Computed values

TPSSh gives LaAuSe₂ in Pnnm (in the LaAuS₂ lattice) a computed E_gap of 1.85 eV.
DFT-PBEsol predicts that Sc2SiS in R-3m (remark: without LO-TO splitting) has a highest-frequency Γ mode without LO–TO splitting of 382 cm-1.
MS-B86bl predicts that CdTe ([001], [110] shear strain component = +1.5%) has an E_strain of 0.487 meV atom⁻¹ and a shear stress of 0.302 GPa.
HISS gives Nb2Ga in I4/mmm a computed E_gap of 0.00 eV.
DFT-PBEsol gives CaAg₃Ga in I4mm a mean atomic volume of 20.3 Å³/atom.
DFT-PBEsol gives SnHfO₃ in P2₁/m a hole eff. mass (directional harmonic avg.) of 1.021 m₀, a Voigt–Reuss–Hill shear modulus of 54.77 GPa, a Hill-averaged Young's modulus of 136.9 GPa, a νH of 0.250 and a longitudinal wave speed cL in a polycrystal of 4.521 km/s.
rVV10 predicts that WMo₂S₅Se in P3m1 has a computed E_gap of 0.46 eV.
DFT-PBEsol predicts that delafossite PdCoO2 in R-3m (+1% uniaxial strain along [0001]) has a N(E) within ~0.2 eV of EF of 0.175 states/eV per atom, an average vF of 4.937 10⁵ m/s, a direction-averaged Drude plasma frequency of 3.507 eV, an ab-plane unscreened plasma frequency of 4.286 eV, a product of resistivity and electron mean free path, averaged over directions of 22.53 10⁻¹⁶ Ω m² and a basal-plane ρλ of 15.11 10⁻¹⁶ Ω m². When PdCoO2 (R-3m) is measured, the plasma energy is 4.13 eV (in the basal plane, at 295 K, from the optical conductivity, on a single crystal). When unstrained PdCoO2 (R-3m) is measured, the plasma energy is 4.09 eV (single crystal, in the basal plane, Drude fit to the optical conductivity).